Simulation summary

Sn₂ZrS₆ (space group P-3m1, trigonal), on the lattice of Sn2PtS6 / PBE+D3(BJ) (remark: doubtful) / mean electronic relative permittivity: 9.843 / long-wavelength refractive index (mean over directions): 3.137
SnGe₄S₃Te₂ (space group R3m, rhombohedral), -4.5% uniaxial strain along [1-100] / rev-vdW-DF2 / lattice constant a: 3.908 Å / lattice constant c: 52.62 Å / density: 5.294 g/cm³ / mean distance to the nearest neighbour: 2.647 Å / shortest distance from Te to its first shell of neighbours: 2.766 Å / longest distance from Te to its first shell of neighbours: 3.215 Å
Ge₂Ga₂S₅ (space group P-3m1, trigonal) / rev-vdW-DF2 / density: 4.252 g/cm³ / mean distance to the nearest neighbour: 2.524 Å / lattice constant a: 3.659 Å / lattice constant c: 14.99 Å / mean distance from the S site to its first shell of neighbours: 2.598 Å
KF (space group Fm-3m), -1% uniaxial strain along [001] / r²SCAN+D3(BJ)-ATM / energy relative to the unstrained cell: 0.476 meV/atom / uniaxial stress, positive in tension: -0.836 GPa
Mg₃SeTe₂ (space group I-4m2, tetragonal) / PBEsol / energy of formation: -0.94 eV/atom
AgCuCo (space group P3m1) / PBEsol (remark: not the ground state) / net moment: 0.53 μB/atom
Zr₂CSi (space group Pmmn, orthorhombic), at 4.5 GPa / r2SCAN / volume: 15.8 Å³/atom
In3AlNSb3 (space group Pmm2), +1% biaxial strain in the (001) plane, other dimensions held / PBE / density of states within about 0.2 eV of the Fermi level: 0.201 states/eV per atom / energy relative to the unstrained cell: 1.893 meV/atom / mean in-plane stress, positive in tension: 1.064 GPa
CaPbHfTiO₆ (space group Pm, monoclinic), at 3 GPa / MACE-MPA-0 (machine-learned potential) / volume: 13.1 Å³/atom
Cu2InAlO4 (space group P-3m1) / PBE / volume: 12.2 Å³/atom
NbMo2N3 (space group P-3m1) / LDA / density of states within about 0.4 eV of the Fermi level: 0.423 states/eV per atom
NaCl-type LaTe / PBEsol / volume: 32.6 Å³/atom; vs experiment: volume 33.11 Å³/atom (diffraction)
RuCrN2 (space group P3m1) / PET-OMat-S (machine-learned potential) / elastic constant C44: 30.07 GPa / Poisson's ratio (Hill average): 0.424 / longitudinal speed of sound in a polycrystal: 6.100 km/s / transverse speed of sound in a polycrystal: 2.216 km/s / elastic Debye temperature: 336.4 K
3R graphite (C) / LDA / bulk modulus: 162 GPa; vs experiment: C (diamond, Fd-3m): bulk modulus 443 GPa
H₄MnO₂Br₂ (space group C2/m, monoclinic), +3% uniaxial strain along [010] / r²SCAN+rVV10 (remark: not the ground state) / largest spin moment on one atom: 4.541 μB
RuNb2N3 (space group I4/mmm) / PBEsol / density of states within about 0.2 eV of the Fermi level: 0.501 states/eV per atom
CdHgSTe (space group P3m1) / PBE / energy of formation: -0.30 eV/atom
In6WO12 (space group R-3), -1% uniaxial strain along [1-100] / HSE06@PBE / calculated band gap: 3.60 eV
InAl₇N₈ (space group P3m1, trigonal) / PBEsol / density: 3.907 g/cm³ / mean distance to the nearest neighbour: 1.905 Å / lattice constant a: 3.159 Å / lattice constant c: 20.45 Å / mean distance from the In site to its 4 nearest neighbours: 2.089 Å
Y₃NiAlS₇ (space group P6₃, hexagonal), -2% biaxial strain in the (0001) plane / PBE (remark: not the ground state; doubtful) / net moment: 0.00 μB/atom
CoPtAl₂ (space group Pmc2₁, orthorhombic) / PET-OMat-S (machine-learned potential) / lowest optical phonon at the zone centre (negative if imaginary): 71.35 cm⁻¹
CdZnPt₂F₁₂ (space group P-1, triclinic), -3% biaxial strain in the (001) plane / PBE (remark: doubtful) / mean electron mass: 2.39 m_e
VSi5C6 (space group P-4m2) / PET-OMAD-S (machine-learned potential) / shear modulus (Hill average): 121.3 GPa / Young's modulus (Hill average): 305.2 GPa / elastic constant C11: 427.1 GPa / elastic constant C12: 52.86 GPa / elastic constant C13: 145.0 GPa / elastic constant C33: 348.6 GPa
Sn₄SSe₄Te₃ (space group Pm, monoclinic) / LDA / density of states within about 0.4 eV of the Fermi level: 0.419 states/eV per atom
K2Fe21C6 (space group Fm-3m) / PBE / largest spin moment on one atom: 2.490 μB
BaSrIrO₄ (space group I4mm, tetragonal), +1.5% shear strain between [100] and [001] / PET-OMAD-S (machine-learned potential) / energy relative to the unstrained cell: 0.470 meV/atom / shear stress: 0.724 GPa
HfTiN₂ (space group P-6m2, hexagonal) / PBEsol / density of states within about 0.2 eV of the Fermi level: 0.273 states/eV per atom / mean Fermi velocity: 4.230 10⁵ m/s
LaPd2Al3 (space group P6/mmm) / r2SCAN / elastic constant C33: 210.9 GPa / elastic constant C44: 58.59 GPa / Poisson's ratio (Hill average): 0.281 / longitudinal speed of sound in a polycrystal: 5.447 km/s / transverse speed of sound in a polycrystal: 3.004 km/s / elastic Debye temperature: 375.9 K
NaLi₂CuS₂ (space group P-6m2, hexagonal) / PBEsol / energy of formation: -0.75 eV/atom
TiNiGe (space group P4/nmm, tetragonal) / PBE / energy of formation: -0.63 eV/atom
NaAuO (space group Cmme, orthorhombic) / PBEsol / lowest optical phonon at the zone centre (negative if imaginary): 21.69 cm⁻¹
Ti₄SeS₇, two-dimensional (2D) nanosheet, +1.5% uniaxial strain along a shortest lattice vector, other dimensions held / PBEsol (remark: doubtful: the cells may differ in a second way, such as a distortion that only some of them made, so their differences needn't come from the stated change) / energy relative to the unstrained cell: 0.882 meV/atom / uniaxial stress, positive in tension: 1.034 N/m